First-principles data

Q: What does PBEsol+D3(BJ) give for cesium tetrachloromercurate (space group P2_1) (-0.8% biaxial strain in the (010) plane) (remark: doubtful: it relaxed to a cell whose proportions differ from the given one's by over 8%)?
A: The hole effective mass (harmonic mean over directions) is 0.925 m0, the strain energy is 0.501 meV per atom and the mean in-plane normal stress in the tension-positive convention is -0.324 GPa.

Q: What does LDA+U give for a sheet of NiClI (remark: doubtful)?
A: The ionization potential is 6.21 eV.

Task: estimate the PBEsol result for RuIrO4 (space group Cmmm) (-2.25% biaxial strain in the (100) plane).
Answer: computed energy gap 0.00 eV

Experiment gives ZnS (F-43m) at ambient pressure a volume of 19.84 Å³/atom (diffraction).
Task: estimate the Stillinger-Weber (force field) result for sphalerite (zinc sulphide) (at 6 GPa).
Answer: V/N 18.8 Å³/atom

Task: estimate the PET-OMAD-S (machine-learned potential) result for magnesium silicon nitride (space group P3m1).
Answer: E_form -0.96 eV atom⁻¹

Task: estimate the PBE+D3(BJ) result for VSnS2Se2 (space group P3m1) (+2% biaxial strain in the (0001) plane, other dimensions held).
Answer: near-Fermi-level density of states (DOS, window half-width ≈ 0.2 eV) 0.473 states/eV per atom, spin polarisation in the vicinity of the Fermi level 81.12 %, largest local spin magnetic moment μ_spin 1.245 μB, strain energy 7.517 meV per atom and mean in-plane normal stress in the tension-positive convention 2.645 GPa

Q: What does r2SCAN give for TaP4 (space group P4/mmm)?
A: The density is 6.078 g/cm³, the average distance from each atom to its closest neighbor is 2.292 Å, the length of lattice vector a is 5.070 Å, the cell length c is 3.240 Å and the average nearest-neighbor distance at the 5-coordinate P site is 2.492 Å.

Task: estimate the PBEsol result for LiRuN (space group P6_3mc) (+0.8% biaxial strain in the (0001) plane) (remark: without LO-TO splitting).
Answer: top zone-centre optical mode 640 cm^-1

Q: What does r2SCAN give for TaNb2C3 (space group Immm) (-0.75% uniaxial strain along [001])?
A: The computed energy gap is 0.00 eV.

Task: estimate the GW (G0W0@PBE) result for HfZrO4 (space group P-4m2).
Answer: computed energy gap 5.89 eV

Q: What does PBE give for YSc2N3 (space group C2/m) (+0.5% biaxial strain in the (001) plane)?
A: The V/N is 12.7 Å³/atom.

Task: estimate the PBE result for Ba2ZrVS6 (space group P-3m1).
Answer: density 4.201 g/cm³, average distance from each atom to its closest neighbor 2.612 Å, length of lattice vector a 6.858 Å, cell length c 5.911 Å and average nearest-neighbor distance at the 9-coordinate Ba site 3.401 Å

Q: What does PET-MAD-S 1.6 (machine-learned potential) give for RuCuAl (space group F-43m) (+3% biaxial strain in the (111) plane)?
A: The lowest Γ-point phonon frequency excluding acoustic modes (imaginary reported as negative) is 196.3 cm^-1.

Q: What does r²SCAN+rVV10 give for NbSSe (space group P3m1)?
A: The E_form is -1.13 eV atom⁻¹.

Q: What does PET-MAD-S 1.6 (machine-learned potential) give for Ge5C3 (space group P-43m)?
A: The lowest Γ-point phonon frequency excluding acoustic modes (imaginary reported as negative) is 150.0 cm^-1.

Task: estimate the PET-OMat-S (machine-learned potential) result for Mg3ZnO4 (space group Pmm2) (+0.75% biaxial strain in the (010) plane).
Answer: strain energy 0.898 meV per atom and mean in-plane normal stress in the tension-positive convention 1.635 GPa

Experimentally, unstrained Co2SiO4 (spinel, Fd-3m) has a density of 5.17 g/cm³.
Task: estimate the PBE result for Co2SiO4 (space group Fd-3m) (+3% biaxial strain in the (001) plane).
Answer: density 4.964 g/cm³, average distance from each atom to its closest neighbor 1.782 Å, distance from silicon to the closest atom in its first coordination shell 1.672 Å and largest Si–ligand distance in the first coordination shell 1.672 Å

Task: estimate the PBE+U result for Mg8FeCoO10 (space group Cm).
Answer: length of lattice vector a 5.759 Å, b-axis lattice constant 3.310 Å, cell length c 25.77 Å and ∠(a, c) of the conventional cell 90.40 °

Q: What does PW91 give for LiZnAlF6 (space group P312)?
A: The hole effective mass (harmonic mean over directions) is 2.342 m0, the GH is 41.24 GPa, the Young's modulus E in the Hill approximation is 106.5 GPa, the stiffness matrix element C11 is 139.4 GPa and the stiffness matrix element C12 is 56.21 GPa.

Experimentally, CoSi2 (Fm-3m) at ambient pressure has a plasma energy of 5.8 eV (optical).
Q: What does PBEsol give for fluorite-type CoSi2 (space group Fm-3m) (at 3 GPa)?
A: The near-Fermi-level density of states (DOS, window half-width ≈ 0.2 eV) is 0.332 states/eV per atom, the Fermi velocity averaged over the Fermi surface is 7.656 10⁵ m/s, the unscreened plasma energy averaged over polarisation directions is 6.529 eV and the orientationally averaged ρλ figure of merit is 9.127 10⁻¹⁶ Ω m².

Task: estimate the PW91 result for BaSnPCl (space group R3m).
Answer: CBM effective mass 0.34 m0

Task: estimate the PBE+D3(BJ) result for WSTe (space group P-3m1) (-1.5% biaxial strain in the (0001) plane).
Answer: lowest Γ-point phonon frequency excluding acoustic modes (imaginary reported as negative) 28.72 cm^-1

Task: estimate the RPBE result for Li2Na3Ag3Se4 (space group Cm) (remark: doubtful: it includes the strain energy of another functional's geometry).
Answer: E_form -0.68 eV atom⁻¹

Task: estimate the PET-MAD-S 1.6 (machine-learned potential) result for ScV2N2I (space group P-6m2).
Answer: incompressibility 139 GPa